PBEsol predicts that trimolybdenum phosphide (space group I-42m) (-1.2% (001) biaxial strain) has a mean atomic volume of 14.1 Å³ per atom. Measurements on unstrained Mo3P (I-42m) find a volume of 14.46 Å³/atom (173 K, diffraction).

BLYP predicts that titanium orthosilicate (space group F-43m) (under 4 GPa) has a mean atomic volume of 20.7 Å³ per atom.

PBE gives RhAl3 (space group Pm-3m) a mean atomic volume of 14.5 Å³ per atom.

r²SCAN+rVV10 gives RbVCrO6 (space group Imma) a mean atomic volume of 12.8 Å³ per atom.